DFT results

revPBE run on Si₂GeSn (space group R3m, #160), (11-20) slab, 6.1 Å film with H-terminated surfaces (remark: doubtful: it includes the strain energy of another functional's geometry) finished: surface energy γ relative to the bulk crystal and gas-phase H₂ = 0.213 J/m2
PBEsol run on Sr₂OS (space group R-3m, #166), (11-20) slab, thickness t = 3.9 Å finished: average distance from each atom to its closest neighbor = 2.431 angstrom, separation of the film's two opposite outermost atomic planes = 2.474 angstrom, minimum interatomic distance = 2.295 angstrom
PET-OMat-S (machine-learned potential) run on ferroelectric lithium metaniobate (space group R3c, #161), (11-20) slab, thickness t = 10.4 Å finished: surface energy = 0.91 J/m2
PBEsol run on ε-FeSi (space group P213), (001) surface, 8.8 Å film (remark: doubtful) finished: surface energy = 2.75 J/m2
WC run on hcp metallic silver, (0001) slab, thickness t = 11.8 Å finished: workfunction = 4.59 eV; vs experimental value: Ag (phase not stated): work function = 4.6 eV (polycrystal, Richardson value with fitted prefactor, thermionic emission)
PBE run on Mg₂Cd₃Hg₃Se₈ (space group P222, #16), neutral Hg vacancy (V_{Hg}) (site 1 of 2), 32-site supercell, all Δμ = 0 relative to the elemental phases finished: formation enthalpy = 2.47 eV
PBEsol run on Ti₂VPt (space group Fm-3m, #225) finished: a-axis lattice constant = 6.160 angstrom
r2SCAN run on ThSiS (space group I4/mmm), P substituting for S, 1 in 10 finished: average DOS within approximately ±0.4 eV of the Fermi level = 0.190 states/eV per atom
PBE run on InGaPSb (space group P3m1, #156), (11-20) slab, thickness t = 4.2 Å finished: EA = 3.83 eV
PBE run on half-Heusler ScAuSn finished: cell volume per atom = 23.0 A^3/atom; vs experimental value: volume = 22.04 Å³/atom (diffraction)
HSE06 run on matlockite PbFCl, (100) slab, thickness t = 8.1 Å finished: calculated VBM–CBM gap = 4.92 eV; vs experimental value: bulk PbFCl (P4/nmm): band gap = 5.2 eV (single crystal, reflection spectroscopy)
PBEsol run on Al₄As₃PO₁₆ (space group I-4, #82) (remark: doubtful: it includes the strain energy of another functional's geometry) finished: E_f = -2.20 eV per atom
revPBE+D3(BJ) run on NaZnAs (space group P4/nmm, #129), neutral Zn vacancy (V_{Zn}), simulation box of 24 atoms finished: largest local spin magnetic moment μ_spin = 0.000 μ_B
PET-OMat-S (machine-learned potential) run on Cs2PbGeBr6 (space group Fm-3m) finished: cell volume per atom = 39.2 A^3/atom
LDA run on ZnSiO3 (space group Imm2), P substituting for O (site 3 of 4), 1 in 30 (remark: doubtful: it includes the strain energy of another functional's geometry) finished: energy of substitution = 6.44 eV
PBE run on molybdenum finished: average DOS within approximately ±0.2 eV of the Fermi level = 0.628 states/eV per atom, ⟨vF⟩ = 7.893 10⁵ m/s
r2SCAN run on TaW₂Mo₂ (space group C2/m, #12), (100) slab, thickness t = 19.4 Å finished: average distance from each atom to its closest neighbor = 2.684 angstrom, separation of the film's two opposite outermost atomic planes = 17.90 angstrom, minimum interatomic distance = 2.599 angstrom
rev-vdW-DF2 run on chromium(III) oxide chloride (space group Pmmn, #59), atomically thin sheet, thickness 1 layer finished: me* = 0.97 m_0
PBE run on Ru₂Ir (space group C2/m, #12), (001) slab, thickness t = 18.7 Å finished: workfunction = 5.05 eV
WC run on VTaSe4 (space group Cmmm) finished: net spin moment = 0.29 Bohr magnetons per atom
PBEsol run on VNbO₄ (space group I4₁md, #109), (110) slab, thickness t = 7.0 Å finished: net spin moment = 0.22 Bohr magnetons per atom
HSE06 run on diamond cubic Si (space group Fd-3m), (111) surface, 19.0 Å film, hydrogen-capped finished: EA = 3.59 eV
PBE run on Mg₂CdZnO₄ (space group P4mm, #99), substitutional P on the O site (P_{O}) (next to 1 Cd, 1 Mg and 4 Zn), 1 out of 16 finished: a-axis lattice constant = 3.072 angstrom, lattice constant c = 10.06 angstrom, avg. dopant–NN distance (6 neighbors) = 2.498 angstrom, relative change in mean atomic volume = 7.497 %
r2SCAN run on Ti3GeO8 (space group Cm) finished: a-axis lattice constant = 10.31 angstrom, b-axis lattice constant = 3.755 angstrom, lattice constant c = 7.489 angstrom